Calculated properties

GGA-PBE gives MnKP (space group P4/nmm) (remark: not the ground state) a net magnetic moment μ of 0.55 μB/atom.
PBE+D3(BJ) predicts that a free-standing 2D crystal of WNbS4 (space group Pmma) (1-layer-thick film) has an electronic density of states near the Fermi level (within about 0.2 eV) of 0.457 states/eV per atom.
r²SCAN gives a F_O center (4-fold site) in HfSrO3 (space group Imma) (doped with 16.7% fluorine) a lattice parameter a of 5.770 Å, a b lattice parameter of 8.084 Å, a unit-cell edge length c of 5.953 Å, an average bond length at the dopant site (2 nearest neighbors) of 2.230 Å and a volume change per atom of 2.151 %.
PBE0@PBE predicts that a P_As center (site 3 of 7) in Al3Ga4As7 (space group Cm) (1/21 substitution) has a calculated widest band gap in the vicinity of the Fermi level of 2.344 eV and a calculated energy gap between occupied and unoccupied states of 2.344 eV.
GGA-PBEsol gives Y2In2AlN5 (space group C2/m) a volume per atom of 12.4 Å^3/atom.
r²SCAN gives the (11-20) NiCoGeSi3 surface (space group R3m) (film thickness 5.7 Å) an average nearest-neighbor distance of 2.317 Å, a slab thickness d between the centres of the outermost atoms of 4.129 Å and a shortest interatomic distance of 2.291 Å.
HSE06@PBE predicts that a neutral Va_Te center in Ge2STe (space group Pm) (32-atom supercell, +0.8% in-plane biaxial strain, (001)-oriented in the ordered crystal's frame) has a calculated widest band gap in the vicinity of the Fermi level of 0.870 eV and a calculated energy gap between occupied and unoccupied states of 0.870 eV.
PET-MAD-S 1.6 (machine-learned potential) predicts that the (11-20) surface of CuPt-ordered Ga2AsSb (space group R3m) (8.5 Å film) has a surface formation energy of 0.56 J m-2.
GLLB-SC gives SnGe3I8 (space group R-3m) a calculated direct band gap of 2.849 eV.
SevenNet-l3i5 (machine-learned potential) gives fluorite-type Al2Au a G_VRH of 20.96 GPa, an isotropic Young's modulus in the Voigt–Reuss–Hill (VRH) scheme of 58.87 GPa, an elastic tensor component C11 of 124.0 GPa, an elastic tensor component C12 of 92.07 GPa, an elastic tensor component C44 of 25.17 GPa and a Poisson's ratio νH in the Hill approximation of 0.405.
LDA predicts that a free-standing 2D crystal of ReMoS4 (space group Pmma) (1-layer-thick film) has an electronic density of states near the Fermi level (within about 0.2 eV) of 0.508 states/eV per atom.
LDA gives KNa3Se2 (space group P-4m2) an E_f of -1.15 eV per atom.
BLYP gives the (100) GaLiSSe surface (space group Pmn21) (film thickness 9.7 Å) (remark: doubtful: it includes the strain energy of another functional's geometry) a surface formation energy of 0.12 J m-2.
RPBE gives a film with its surfaces parallel to the (100) planes of WTa (thickness ≈ 10 Å, Mo substituted for the outermost Ta) a WF of 3.83 eV.
HSE06 predicts that the (10-11) Te-I surface (film thickness 9.5 Å) has a VBM depth below vacuum of 4.79 eV. As measured, Te (P3121) has an ionisation energy of 4.9 eV (photoemission threshold).
BLYP gives Ca4OF6 (space group P42/nmc) (remark: doubtful: it includes the strain energy of another functional's geometry) an E_f of -3.87 eV per atom.
GGA-PBE predicts that the (001) FeB surface (space group Pnma) (film thickness 7.9 Å) (remark: doubtful: it includes the strain energy of another functional's geometry) has a surface formation energy of 2.77 J m-2.
LDA gives the (010) GaAlAs2 surface (space group Cm) (film thickness 6.0 Å) a VBM depth below vacuum of 5.58 eV.
RPBE predicts that Al substituting for Cd in Mg2CdPAs (space group P3m1) (1 in 6) (remark: doubtful: it includes the strain energy of another functional's geometry) has a substitution energy of -0.14 eV.
rev-vdW-DF2 predicts that a free-standing 2D crystal of BiSbSe3 (space group R3m) (3L) (remark: doubtful) has a VBM depth below vacuum of 5.59 eV.
GGA-PBEsol predicts that WMoO4 (space group Pc) has a crystal density of 8.698 g/cm³, an average nearest-neighbor distance of 1.971 Å, a lattice parameter a of 5.548 Å, a b lattice parameter of 4.874 Å, a unit-cell edge length c of 5.634 Å and a conventional unit cell angle β of 120.5 °.
LDA gives a neutral Va_N center in zinc-blende GaN (32-atom simulation cell, N-rich chemical potentials) a defect formation energy of 4.42 eV.
rev-vdW-DF2 predicts that a Bi_Ti center (site 1 of 3) in Ti3NbO8 (space group Pmm2) (1/6 substitution) (remark: doubtful: it includes the strain energy of another functional's geometry) has a substitution energy of 4.85 eV.
GGA-PBE gives the (110) AuCoSi2 surface (space group Pmc21) (film thickness 9.0 Å) a WF of 4.85 eV.
GGA-PBE predicts that GaAl5As5P (space group Cm) has a calculated E_gap of 0.00 eV.
GGA-PBE gives nadorite (PbSbO2Cl) a lattice parameter a of 5.690 Å, a b lattice parameter of 12.56 Å and a unit-cell edge length c of 5.516 Å. As measured, it has a = 5.603, b = 12.245, c = 5.448 Å (on the paper's own axes).
r²SCAN predicts that a Ge_N center (site 2 of 2) in In3NP2 (space group Pm) (1/4 substitution) has a lattice parameter a of 6.880 Å, a b lattice parameter of 4.063 Å, a unit-cell edge length c of 9.908 Å, an average bond length at the dopant site (4 nearest neighbors) of 2.584 Å and a volume change per atom of 5.476 %.
GGA-PBEsol gives a neutral Va_O center (site 1 of 4) in Nb2ZrCaO8 (space group C2) (pure-element reservoirs, 24-atom supercell) (remark: doubtful: it includes the strain energy of another functional's geometry) a defect formation energy of 5.66 eV.
GGA-PBE gives MoW (space group P2/m) (remark: doubtful: it includes the strain energy of another functional's geometry) an E_f of 0.01 eV per atom.
GGA-PBEsol predicts that a neutral Ir_As center in NiIrAs (space group P4/nmm) (pure-element reservoirs, 24-atom supercell) has a defect formation energy of 3.12 eV.
GGA-PBEsol gives the (010) surface of FeNiB2 (space group Pmc21) (7.8 Å film) (remark: doubtful) a surface formation energy of 3.15 J m-2.
GGA-PBEsol predicts that the (110) LiInO surface (space group P4/mmm) (film thickness 6.4 Å) (remark: doubtful: it includes the strain energy of another functional's geometry) has a surface formation energy of 0.56 J m-2.